SrBiSe2F, freestanding sheet / HSE06@PBE / calculated minimum direct band gap 0.982 eV
SrMg2N2 (space group P4mm), -1.5% [100] uniaxial strain / GW (G0W0 from PBE) / calculated minimum direct band gap 2.158 eV
zinc-blende BN / HSEsol / calculated minimum direct band gap 10.57 eV; vs experiment: BN (hexagonal (layered), P63/mmc): smallest direct gap 6.42 eV (film, 300 K, photocurrent excitation spectroscopy)
Zn2SiGeP4 (space group Pc), +3.6% (010) biaxial strain / HSE06@PBE / calculated minimum direct band gap 1.716 eV
SbNbO4 (space group Pnna) / HSE06@PBE / calculated minimum direct band gap 4.014 eV; vs experiment: SbNbO4 (Pna21): band gap 3.12 eV (powder)
WMoO6 (space group P21/m), +3% (001) biaxial strain / PBE0@PBE / calculated minimum direct band gap 4.806 eV
GaS, freestanding sheet / SCAN / calculated minimum direct band gap 3.130 eV
wurtzite AlP (space group P63mc), shear strain of +1.12% between the [11-20] and [0001] directions / DFT-HSE06 / calculated minimum direct band gap 3.267 eV; vs experiment: unstrained AlP (F-43m): smallest direct gap 3.55 eV (300 K)
Pt3SeS5, freestanding sheet, isotropic in-plane strain of +0.75% / HSE06@PBE / calculated minimum direct band gap 2.646 eV
Si4Ge3Sn (space group Pmm2) / HSEsol / calculated minimum direct band gap 0.572 eV
Ti2S3Se, sheet, +2% uniaxial strain along a shortest lattice vector / DFT-r2SCAN / calculated minimum direct band gap 0.957 eV
beta-KBiS2 / HSE06@PBE / calculated minimum direct band gap 2.433 eV; vs experiment: KBiS2 (alloy, Fm-3m): band gap 1.23 eV (diffuse reflectance)
LaLuAl2O6 (space group P4/mmm) / PBE0@PBE / calculated minimum direct band gap 6.124 eV
SiC7 (space group P-43m), +2.4% (001) biaxial strain / GW (G0W0 from PBE) / calculated minimum direct band gap 3.432 eV
HgBr (space group I4/mmm), shear strain of +3.38% between the [110] and [001] directions / DFT (LDA) / calculated minimum direct band gap 2.427 eV
HfZr2GeO8 (space group Imm2) / DFT-PBEsol / calculated minimum direct band gap 2.030 eV
Cs2GeCl6 (space group Fm-3m), -2.25% (001) biaxial strain / PBE0@PBE / calculated minimum direct band gap 4.134 eV
Ta2NiS5, freestanding sheet / DFT-HSE06 / calculated minimum direct band gap 0.275 eV
GaAl3N4 (space group P-43m) / GW (G0W0 from PBE) / calculated minimum direct band gap 4.723 eV; vs experiment: GaAl3N4 (alloy, P63mc): band gap 5.2 eV (film, doped, 295 K, photoluminescence)
Li2HfMoO6 (space group R3) / revPBE / calculated minimum direct band gap 3.057 eV
Al2O3 (space group R3m), +1.5% (0001) biaxial strain / HSE06@PBE / calculated minimum direct band gap 5.758 eV; vs experiment: unstrained Al2O3 (α, R-3c): band gap 8.7 eV (single crystal)
vacancy-ordered double perovskite Rb2PtI6 / HSE06@PBE / calculated minimum direct band gap 1.146 eV; vs experiment: optical gap 1.33 eV (powder)
zinc-blende GaN (space group F-43m) / PBE0@PBE / calculated minimum direct band gap 3.364 eV; vs experiment: band gap 3.3 eV (zincblende, 0 K, direct)
In2GaAlO6 (space group Cm), +1.6% uniaxial strain along [010], other dimensions held / HSE06@PBE / calculated minimum direct band gap 3.134 eV